Computed values

DFT-PBE predicts that ordered InP0.2Sb0.8 (space group R3m) (-1.5% uniaxial strain along [0001]) has a calculated electronic band gap of 0.00 eV.

DFT-HSE06 predicts that 4H-SiC (space group P63mc) (+2.4% uniaxial strain along [1-100]) has a calculated electronic band gap of 3.01 eV. Measurements on unstrained SiC (4H, P63mc) find a band gap of 3.26 eV (indirect).

MS2 predicts that lanthanum copper oxysulfide (LaCuOS) (space group P4/nmm) has a calculated electronic band gap of 1.86 eV. When LaCuOS (P4/nmm) is measured, the optical gap is 3.1 eV (reflectivity).

PBE+D3(BJ) predicts that InGaN2 (space group P3m1) (-1% biaxial strain in the (0001) plane) has a calculated electronic band gap of 0.35 eV. Measurements on In0.5Ga0.5N (alloy, wurtzite, P63mc) find a band gap of 1.75 eV (film, 295 K, optical absorption).

DFT-HSE06 gives HgCd2F6 (space group Immm) a calculated electronic band gap of 4.01 eV.

DFT-PBE gives TiNb2Hf2C5 (space group I4mm) (at 2 GPa) a calculated electronic band gap of 0.00 eV.

PBE0@PBE gives α-caesium antimony chloride (space group P321) (-1.5% biaxial strain in the (11-20) plane) a calculated electronic band gap of 3.72 eV. As measured, unstrained Cs3Sb2Cl9 (P321) has an optical gap of 2.86 eV (single crystal, 295 K, UV-vis absorption edge).

DFT-PBEsol gives ordered KAl1.5Ga1.5 (space group R3m) a calculated electronic band gap of 0.00 eV.

HSEsol gives germanium(II) sulfide (GeS) (space group R3m) a calculated electronic band gap of 0.64 eV. In experiments on GeS (orthorhombic, Pnma), the band gap is 1.74 eV (4.2 K).

HSE06@PBE predicts that t-zirconium(IV) oxide (-1% biaxial strain in the (001) plane) has a calculated electronic band gap of 6.15 eV. In the lab, unstrained ZrO2 (tetragonal, P42/nmc) shows a band gap of 5.8 eV.

PBE0@PBE gives GeSi3O8 (space group Cmmm) a calculated electronic band gap of 6.70 eV.

rSCAN predicts that NbTi2Si2Ge (space group P2/m) (+3% biaxial strain in the (001) plane) has a calculated electronic band gap of 0.00 eV.

DFT-PBEsol gives RuNi3 (space group R-3m) a calculated electronic band gap of 0.00 eV.

GW (G0W0 from PBE) gives MoSSe (space group P-6m2) (+0.75% biaxial strain in the (0001) plane) a calculated electronic band gap of 0.94 eV. In the lab, MoSSe (Janus 1H monolayer, P3m1) shows an optical gap of 1.75 eV (monolayer, 77 K, photoluminescence).

PBE0 gives Mn2K2RbF7 (space group I4/mmm) (+0.5% biaxial strain in the (001) plane) (remark: not the ground state) a calculated electronic band gap of 4.90 eV.

DFT-PBEsol predicts that ordered Cd0.25Mg0.75S0.625Se0.375 (space group P3m1) (+3% biaxial strain in the (0001) plane) has a calculated electronic band gap of 1.39 eV.

DFT-HSE06 predicts that ordered In0.25Sc0.25Al0.5N (space group P-42m) (on the lattice of InGaAl2N4) has a calculated electronic band gap of 3.70 eV.

PBE0 gives ordered In0.5Ga0.5As (space group Aem2) (-1.5% uniaxial strain along [001]) a calculated electronic band gap of 1.44 eV. Measurements on In0.5Ga0.5As (alloy, F-43m) find a band gap of 0.72 eV (polycrystal, 300 K, direct, n = 5e16 to 2.5e18 cm-3, photoconductivity).

r2SCAN+D3(BJ) gives ordered AuTe0.125S0.375Se0.5 (space group P3m1) a calculated electronic band gap of 0.00 eV.

r2SCAN+rVV10 gives SnMgO2 (space group P4mm) a calculated electronic band gap of 1.68 eV.

TPSS predicts that gamma-CuTi-type AgTi has a calculated electronic band gap of 0.00 eV.

GW (G0W0 from PBE) gives potassium iodide (KI) (space group P6_3/mmc) (at 1 GPa) a calculated electronic band gap of 5.94 eV. In experiments on KI (Fm-3m) at ambient pressure, the band gap is 6.3 eV (direct).

DFT-PBEsol gives AgMo (space group P-6m2) a calculated electronic band gap of 0.00 eV.

DFT (LDA) gives Hf2CSi (space group Pmmn) (at 3 GPa) a calculated electronic band gap of 0.00 eV.